crystal & space group & case & functional & remark & result & experiment \\
\hline
La2(CN2)NCl & Cmmm & - & r²SCAN+rVV10 & - & magnetic moment 0.00 μB/atom & - \\
orthorhombic SrMgAg & Pnma, no. 62 & - & r2SCAN & - & formation energy -0.23 eV/atom & - \\
monoclinic HfVO$_4$ & C2/m, no. 12 & - & HSE06 & - & theoretical least direct gap 3.18 eV & - \\
tetragonal LaYIn$_6$ & P4/mmm, no. 123 & - & r2SCAN & - & shear modulus 29 GPa; Young's modulus 75 GPa & - \\
orthorhombic Ba$_3$Zn$_4$ & Cmcm, no. 63 & - & r2SCAN & - & shear modulus 7 GPa; Young's modulus 19 GPa & - \\
monoclinic Ni$_{13}$Ga$_9$ & C2/m, no. 12 & - & r2SCAN & −0.34 eV on another face & adsorption energy of H less that of N by r2SCAN -0.82 eV & - \\
molybdenite (molybdenum disulphide) & P6$_3$/mmc, no. 194 & - & r²SCAN+rVV10 & - & formation energy -0.99 eV/atom & formation enthalpy = -276 kJ/mol \\
monoclinic Pb$_3$GeO$_5$ & P2$_1$, no. 4 & - & r2SCAN & - & volume 17.2 Å³/atom & volume = 16.69 Å³/atom (diffraction) \\
wurtzite lithium bromide & P6$_3$mc, no. 186 & - & HSE06 & - & theoretical least direct gap 6.21 eV & LiBr (Fm-3m): band gap = 7.9 eV \\
monoclinic Ag$_5$Ga & C2/m, no. 12 & - & r²SCAN+rVV10 & - & volume 16.7 Å³/atom & - \\
Be7Al8ReSi8N24 & P1 & - & r2SCAN & - & largest atomic moment 0.28 μB; magnetisation 0.00 T; lead of parallel spins over the best other order -2 meV per magnetic atom & - \\
Al2CTe & Pna21 & (110) surface & r2SCAN & - & surface energy 0.97 J/m2 & - \\
hexagonal BaGa(BO$_3$)F$_2$ & P6$_3$/m, no. 176 & K incorporated on the Ba sublattice (K$_{Ba}$) & the study of a defect (r²SCAN, along one configuration coordinate) & - & width of the defect's emission band at half its height, at 300 K 0.86 eV; defect's Huang-Rhys factor 18.9 & - \\
trigonal Sc$_2$Hf$_3$N$_4$(10$\bar{1}$3) surface & P$\bar{3}$m1, no. 164 & - & RPBE & on (10−13), next to Hf & barrier to splitting adsorbed CO in RPBE 0.33 eV; energy of CO's fragments side by side in RPBE -5.69 eV & - \\
orthorhombic Ti$_6$Co$_5$ & Cmmm, no. 65 & - & r2SCAN & - & largest atomic moment 1.36 μB; magnetisation 0.18 T; size of the spin polarisation at Fermi level 44 %; lead of parallel spins over the best other order 19 meV per magnetic atom & - \\
cubic Ta$_3$Cu$_2$N & P4$_1$32, no. 213 & - & r2SCAN & - & elongation of the equilibrium shape 1; flatness of the equilibrium shape 1; mean surface energy of the equilibrium shape 2.62 J/m²; formation energy of a 5 nm particle -0.215 eV per atom; sphericity of the equilibrium shape 0.98 & - \\